Computed values

Crystal  Symmetry  System  Functional  Volume [Å³ per atom]  measured
WMo2Pt6  C2/m  [001] axis strained uniaxially by -0.8%  PBEsol  15  -
t-zirconium oxide  -  under an applied pressure of 6 GPa  PBEsol  11  ZrO2 (P42/nmc) at ambient pressure: volume = 11.16 Å³/atom (diffraction)
GaAlN2  P4/mmm  [001] axis strained uniaxially by -3%  PET-OMAD-S (machine-learned potential)  9  -
SnGe3Se2Te2  Pm  -  rev-vdW-DF2  27  -
In2Ga2PAs3  Pm  (001) biaxial strain, ε = -3.6%  PET-OMat-S (machine-learned potential)  25  -
Al3InP4  P-43m  -  PET-OMAD-S (machine-learned potential)  22  -
Al5GaP6  P31m  -  GFN1-xTB (tight binding)  22  -
HfSSe  P3m1  -  rev-vdW-DF2  23  -